Calculated properties

Crystal & Space group & Case & Theory & Remark & Result & lab value \\
\hline
ZrSnSe₂Te₂ & Pm & - & rVV10 & - & calculated band-gap energy 0.0 eV & - \\
ordered In₀.₈Ga₀.₂Sb & Imm2 & - & DFT (PBEsol) & - & softest optical mode frequency at q = 0 (negative if unstable) 35.03 cm^-1 & - \\
TaPdGe & P-6m2 & - & PBEsol+DMFT & - & max. long-lived d moment (PM state) 0.017 μB; largest instantaneous d-electron local moment 0.799 μB; QP mass enhancement 1.008 & - \\
HfNbZnIn & P4mm & - & PET-OMAD-S (machine-learned potential) & - & bulk modulus B0 122 GPa & - \\
potassium bromoplatinite (K₂PtBr₄) & P4/mmm & - & DFT (PBEsol) & - & atomic volume 33 Å³/atom & - \\
GaAl2As3 & Imm2 & - & GFN1-xTB (tight binding) & - & atomic volume 22 Å³/atom & - \\
NbAl₅ & Amm2 & - & DFT-LDA & - & average DOS within approximately ±0.2 eV of the Fermi level 0.383 states/eV per atom & - \\
Zr₂PdAl₃ & R-3m & +3% strain applied along the [1-100] axis & EAM (force field) & doubtful: it relaxed to a cell whose proportions differ from the given one's by over 8% & atomic volume 18 Å³/atom & - \\
YAg₅ & F-43m & - & BLYP & without LO-TO splitting & highest Γ-point phonon frequency 236 cm^-1 & - \\
LaHfAu₂Ga₂ & P-6m2 & - & DFT (PBEsol) & without LO-TO splitting & highest Γ-point phonon frequency 213 cm^-1 & - \\
ordered Sc₀.₅In₀.₅N & P3m1 & -3% strain applied along the [1-100] axis & r2SCAN meta-GGA & - & average transverse strain 1.136 % & - \\
Mg₂PtZn & P4/mmm & - & TM & - & average DOS within approximately ±0.2 eV of the Fermi level 0.301 states/eV per atom & - \\
Pd₂CuSn₄ & R-3m & (10-10)-plane biaxial strain: -1.6% & r2SCAN meta-GGA & - & atomic volume 21 Å³/atom & - \\
FeLa₂TiO₆ & P2₁/c & - & HSE06 hybrid DFT & - & heat of formation -3.2 eV/atom & - \\
CsCl-type CoFe & - & (111)-plane biaxial strain: -3% & PET-OMat-S (machine-learned potential) & doubtful: this method may have relaxed the cell to another structure than the given one & softest optical mode frequency at q = 0 (negative if unstable) 254.6 cm^-1 & - \\
elemental ruthenium (Ru) & Fm-3m & - & LAK & - & average DOS within approximately ±0.2 eV of the Fermi level 1.094 states/eV per atom; average Fermi velocity 6.817 10⁵ m/s; energy relative to hcp 118.6 meV atom⁻¹ & - \\
Hf₂Pd & I4/mmm & - & HSE06 hybrid DFT & - & average DOS within approximately ±0.2 eV of the Fermi level 0.449 states/eV per atom; average Fermi velocity 6.485 10⁵ m/s & - \\
WTa₂S₅Te & P3m1 & - & r2SCAN+D3(BJ) & - & lattice parameter a 3.317 Å; lattice parameter c 18.75 Å; ρ 7.746 g/cc; mean nearest-neighbour distance 2.482 Å & - \\
ScZn₂ & Cmmm & - & BEEF-vdW & - & average DOS within approximately ±0.4 eV of the Fermi level 0.739 states/eV per atom; E − E(P6/mmm) 0.05 meV atom⁻¹ & - \\
ordered Sn₀.₂₅Si₀.₂₅Ge₀.₅ & Pmm2 & - & LAK & - & heat of formation 0.1 eV/atom & - \\
Ba₂SrCaAg & P4/mmm & - & vdW-DF-cx & - & heat of formation 0.0 eV/atom & - \\
TiO2(B) & C2/m & - & DFT (PBEsol) & - & bulk modulus B0 194 GPa & TiO2 (phase not stated): bulk modulus = 214 GPa (adiabatic) \\
RuNi₇ & Fm-3m & - & DFT (PBEsol) & - & heat of formation 0.1 eV/atom & - \\
Sr₂SbBr & P4/mmm & - & DFT (PBEsol) & - & atomic volume 35 Å³/atom & - \\
SrAuSi & Pmma & - & r2SCAN meta-GGA & - & intraband plasma frequency ωp (isotropic average) 4.340 eV; direction-averaged ρλ 20.10 10⁻¹⁶ Ω m² & - \\
AgTlSe2 & R-3m & +2.4% biaxial strain in the (11-20) plane & DFT (PBEsol) & - & average DOS within approximately ±0.2 eV of the Fermi level 0.648 states/eV per atom; average Fermi velocity 5.332 10⁵ m/s; mean in-plane normal stress in the tension-positive convention 1.761 GPa & - \\
lithium auride (LiAu) & P4/mmm & 3:3 superlattice & HSE06 hybrid DFT & - & average DOS within approximately ±0.4 eV of the Fermi level 0.216 states/eV per atom & - \\
HgInF₅ & Cmcm & - & DFT-LDA & - & atomic volume 14 Å³/atom & - \\
V₂WRh & P4/mmm & - & OFR2 & doubtful & average Fermi velocity 2.414 10⁵ m/s & - \\
WRuNi₂ & P4/mmm & - & r2SCAN meta-GGA & - & ρ 13.38 g/cc; mean nearest-neighbour distance 2.570 Å; lattice parameter a 3.635 Å; lattice parameter c 3.779 Å; closest interatomic contact involving tungsten 2.570 Å & - \\
Na₃InP₂ & Ibam & (001)-plane biaxial strain: -1% & WC & - & strain energy Es 0.539 meV atom⁻¹; mean in-plane normal stress in the tension-positive convention -0.348 GPa & - \\
hafnium diantimonide (HfSb₂) & P4/nmm & - & TPSS & - & atomic volume 24 Å³/atom & HfSb2 (Pnnm): volume = 24.00 Å³/atom (diffraction) \\